Calculated properties

* Al$_5$Ni$_2$RhCo$_2$ (space group Amm2), +0.5% biaxial strain in the (010) plane: PET-OMat-S (machine-learned potential) volume 12 Å³ per atom
* CaCu2Si2 (space group I4/mmm): r2SCAN volume 16 Å³ per atom [experiment: volume = 16.32 Å³/atom (diffraction)]
* PuRh2Si2 (space group I4/mmm), +1% biaxial strain in the (100) plane: MACE-MPA-0 (machine-learned potential) (remark: not the ground state) volume 17 Å³ per atom
* Pd$_5$Ni (space group C2/m): PBEsol volume 14 Å³ per atom